First-principles data

DFT-PBE gives intermetallic Fe3CoNi2 (Pmmm) (at 5 gigapascals) a net magnetization of 1.75 μ_B/atom.
DFT-PBE gives SbSe5Ta (Pm) an average distance from the Sb site to its 6 nearest neighbors of 3.124 Å.
DFT-PBEsol predicts that SrSnZr2O6 (P4/mmm) has a lattice parameter along the a axis of 4.131 Å, a c lattice constant of 8.268 Å, a density of 5.706 g/cm³ and an average nearest-neighbor distance ⟨d_NN⟩ of 2.234 Å.
MACE-MPA-0 (machine-learned potential) predicts that the europium tin nitride EuSnN2 (P3m1) (-2% (10-10) biaxial strain) has an E_strain of 1.487 meV atom⁻¹ and a half-trace of the in-plane stress tensor (compression negative) of -0.719 GPa.
PET-MAD-S 1.6 (machine-learned potential) gives the tantalum niobium nitride TaNbN2 (P-6m2) (P-6m2 configuration, 62% heteroatomic pairs) a formation energy per atom of -1.37 eV atom⁻¹.
SevenNet-l3i5 (machine-learned potential) gives intermetallic CoGaAl (F-43m) a formation energy per atom of -0.29 eV atom⁻¹.
DFT-PBE predicts that AlAsGaSb (P3m1) (+1.6% (0001) biaxial strain) has an atomic volume of 27.4 Å3/atom.
DFT-PBE predicts that MgZn2O3 (F222) has an atomic volume of 12.3 Å3/atom.
DFT-PBEsol predicts that an ultrathin sheet of SSeZr has a lowest zone-center optical phonon frequency (negative if imaginary) of 112.5 cm^-1.
DFT (r2SCAN) predicts that Ti2CN (Cmmm) has a lattice parameter along the a axis of 4.285 Å, a cell parameter along the b axis of 12.86 Å, a c lattice constant of 4.281 Å, a density of 5.144 g/cm³, an average nearest-neighbor distance ⟨d_NN⟩ of 2.125 Å and a shortest N–neighbor distance in the first coordination shell of 2.130 Å.
revTPSS predicts that the tin molybdenum selenide SnMoSe4 (P2/m) has an average DOS within approximately ±0.2 eV of the Fermi level of 0.541 states/eV per atom.
DFT-PBEsol gives CuCo2S4 (Fd-3m) (-0.8% biaxial strain in the (001) plane) an average DOS within approximately ±0.4 eV of the Fermi level of 0.502 states/eV per atom.
MACE-MPA-0 (machine-learned potential) predicts that the barium scandium oxide Ba3Sc2O6 (I4/mmm) has a bulk modulus B of 94 GPa.
DFT (LDA) predicts that an ultrathin sheet of CdSSeSn (biaxial strain ε_∥ = -0.8%) (remark: doubtful) has an electron affinity (EA) of 4.09 eV.
DFT-PBE gives rock-salt titanium nitride (-3.6% [111] uniaxial strain) a lattice parameter along the a axis of 4.225 Å, a density of 5.457 g/cm³, an average nearest-neighbor distance ⟨d_NN⟩ of 2.113 Å, a shortest Ti–neighbor distance in the first coordination shell of 2.113 Å, a distance from titanium to the furthest atom in its first coordination sphere of 2.113 Å and a mean ε_trans of 0.977 %. When unstrained TiN (Fm-3m) is measured, a = 4.23 Å. When unstrained TiN (face-centred cubic, Fm-3m) is measured, the density is 5.43 g/cm³.
DFT-PBE predicts that the nickel zinc telluride NiZnTe2 (R3m) (remark: doubtful: it includes the strain energy of another functional's geometry) has a formation energy per atom of -0.15 eV atom⁻¹.
PET-OMat-S (machine-learned potential) gives intermetallic Mn2Pd3Ni3 (P4mm) a formation energy per atom of -0.16 eV atom⁻¹.
hybrid DFT (HSE06) gives ZrSiC2 (P3m1) a calculated band gap of 1.50 eV.
DFT-PBE predicts that silicon-XII (+1% (0001) biaxial strain) has an atomic volume of 18.5 Å3/atom. When unstrained Si (Fd-3m) is measured, the volume is 20.02 Å³/atom (300 K, diffraction).
DFT (LDA) predicts that GeRu4Sn3 (R3) (remark: doubtful: it includes the strain energy of another functional's geometry) has a formation energy per atom of -0.09 eV atom⁻¹.
PBE0@PBE predicts that MgCdSe2 (R3m) (+0.5% biaxial strain in the (10-10) plane) has a calculated direct band gap of 2.697 eV.
DFT-PBE predicts that an ultrathin sheet of chromium(III) chloride has a maximum site-projected spin moment of 2.870 Bohr magnetons.
PET-OMat-S (machine-learned potential) predicts that orthorhombic magnesium germanium nitride (+1% [010] uniaxial strain) has an atomic volume of 12.1 Å3/atom.
DFT (r2SCAN) gives intermetallic Li2PtGa (F-43m) (+3% (110) biaxial strain) an average DOS within approximately ±0.2 eV of the Fermi level of 0.331 states/eV per atom and an average v_F of 8.818 10⁵ m/s.
rigid-ion Morse (force field) gives Ge2O6Sn (C2/c) (-0.5% (001) biaxial strain) an atomic volume of 13.6 Å3/atom.
DFT (r2SCAN) gives δ-AuSn (P63/mmc) (+2% [11-20] uniaxial strain) a lowest zone-center optical phonon frequency (negative if imaginary) of 47.86 cm^-1.
DFT (LDA) predicts that phosphorus trioxide (Fd-3m) has an isotropic shear modulus μ (Hill approximation) of 8.20 GPa, a Hill-averaged Young's modulus of 19.66 GPa, a c11 of 18.68 GPa, a c12 of 6.93 GPa and a c44 of 10.26 GPa.
GFN1-xTB (tight binding) predicts that AlAs2In5P4 (P3m1) (-1% (0001) biaxial strain) has an atomic volume of 25.5 Å3/atom.
DFT (r2SCAN) gives CuAu-ordered Ga2PAs (P-4m2) a c33 of 127.5 GPa, a c44 of 69.81 GPa, a VRH Poisson's ratio of 0.224, a Vickers hardness (empirical model) of 8.549 GPa, a polycrystalline longitudinal sound velocity of 5.798 km s⁻¹ and a S-wave velocity of the polycrystalline material of 3.457 km s⁻¹.
PET-OMat-S (machine-learned potential) predicts that Ti3Pt3GeSi2 (P-62m) (-1% biaxial strain in the (0001) plane) has an E_strain of 2.134 meV atom⁻¹ and a half-trace of the in-plane stress tensor (compression negative) of -2.278 GPa.
DFT (LDA) predicts that Sc3InAl2N6 (Cm) (remark: doubtful: it includes the strain energy of another functional's geometry) has a formation energy per atom of -1.82 eV atom⁻¹.
DFT-PBE gives Sc2InAlN4 (P2/m) (+2.25% uniaxial strain along [001]) a distance from scandium to the furthest atom in its first coordination sphere of 2.350 Å and a mean ε_trans of -0.486 %.